C5H3Br2N (Pnma): theory against experiment

Volume. Experiment gives 14.37 Å³/atom (90 K, diffraction). Calculations give 13.9 Å³/atom with r²SCAN+rVV10.